Formula & Space group & System & experimental value & Functional & Remark & Result \\
\hline
strontium gold germanide Sr2AuGe & Amm2, no. 38 & - & - & r2SCAN & - & E_form -0.69 eV atom⁻¹ \\
magnesium zinc sulfide Mg4ZnS5 & I-4m2, no. 119 & - & - & PBEsol & - & Debye temperature Θ_D from the average sound velocity 345.4 K \\
RuSe2 & P42/mnm & - & RuSe2 (Pa-3): volume 17.42 Å³/atom (diffraction) & r2SCAN & - & atomic volume 20.3 Å3/atom \\
Pt5In intermetallic & P-62m, no. 189 & biaxial ε_∥ = +1.6%, (0001) plane & - & r2SCAN & - & lattice parameter a 4.955 angstrom; c-axis lattice parameter 4.562 angstrom; density 18.66 g/cc; mean nearest-neighbor separation 2.807 angstrom; minimum distance from Pt to its nearest neighbors 2.798 angstrom; longest Pt bond length in the first coordination shell 2.976 angstrom \\
SiCl2 & Pnma & - & - & HSE06+D3 & - & calculated E_gap 2.93 eV \\
θ-alumina & C2/m, no. 12 & - & band gap 7.4 eV (θ) & r2SCAN & - & calculated E_gap 5.57 eV \\
tantalum vanadium carbide Ta5VC6 & P-3m1, no. 164 & - & - & PBEsol & - & lowest zone-center optical phonon frequency (negative if imaginary) 80.24 cm^-1 \\
lanthanum gold oxide LaAuO3 & Ama2, no. 40 & - & LaAuO3 (Pbcm): volume 15.02 Å³/atom (diffraction) & vdW-DF3-opt2 & - & atomic volume 15.1 Å3/atom \\
aluminum niobate (AlNbO4) & P2/c, no. 13 & - & - & PBEsol & doubtful & harmonic average of the effective mass of holes over crystal directions 2.082 m0 \\
Nb4WC2N3 & P-6m2 & - & - & PBEsol & - & electron-phonon resistivity at 300 K 25.7 micro-ohm cm \\
copper bismuth sulfide Cu3BiS4 & I-42m, no. 121 & - & - & r2SCAN & - & density 5.424 g/cc; mean nearest-neighbor separation 2.321 angstrom; lattice parameter a 5.470 angstrom; c-axis lattice parameter 10.80 angstrom; avg. NN distance at the Cu site (4 neighbors) 2.284 angstrom \\
layered hexagonal MgMoN2 & - & biaxial ε_∥ = +3%, (0001) plane & unstrained MgMoN2 (P63/mmc): volume 9.68 Å³/atom (298 K, diffraction) & optB88-vdW & - & atomic volume 10.5 Å3/atom \\
hafnium niobium oxide HfNb3O6 & R-3, no. 148 & - & - & LDA & - & atomic volume 13.6 Å3/atom \\
barium hexafluoroplatinate (BaPtF6) & R-3m, no. 166 & - & - & HSE06 & - & calculated minimum vertical band gap 4.821 eV \\
Li2PbGeS4 & I-42m, no. 121 & - & band gap 2.41 eV & M06-SX & - & calculated E_gap 3.39 eV \\
indium aluminum nitride InAlN2 & Pmn21, no. 31 & uniaxial [010] strain of +1.6% & - & PET-MAD-S 1.6 (machine-learned potential) & - & atomic volume 12.8 Å3/atom \\